| compound | symmetry | case | measured | method | remark | theoretical absorber band gap in the cell [eV] |
|---|---|---|---|---|---|---|
| tetragonal BaCdPF | P4/nmm | light: 620, lifetime: 1, gap: HSE06, bands: semilocal | - | HSE06, with r2SCAN's spin-orbit correction | - | 1.85 |
| BaZnOSe | P63mc | - | - | HSE06, with r2SCAN's spin-orbit correction | - | 3.04 |
| orthorhombic Bi2CdO5 | Pbca | light: 638, lifetime: 1, gap: G0W0, bands: semilocal | - | G₀W₀@r2SCAN, with r2SCAN's spin-orbit correction | - | 1.69 |
| monoclinic In3AsP2 | Cc | - | - | HSE06, with r2SCAN's spin-orbit correction | - | 1.02 |
| orthorhombic ZnSiAsP | I212121 | - | - | HSE06, with r2SCAN's spin-orbit correction | - | 1.76 |
| chalcopyrite MgSiAs2 | I-42d | - | band gap = 1.83 eV | HSE06, with r2SCAN's spin-orbit correction | - | 1.74 |
| orthorhombic BaCu2Te2 | Pnma | light: sun, lifetime: 1, gap: G0W0, bands: semilocal | - | G₀W₀@r2SCAN, with r2SCAN's spin-orbit correction | - | 0.94 |
| orthorhombic KCu2NbS4 | Ama2 | light: 520, lifetime: 1, gap: HSE06, bands: semilocal, shift: -0.53 | - | HSE06, with r2SCAN's spin-orbit correction and a shift set by hand | with an input set by hand | 2.15 |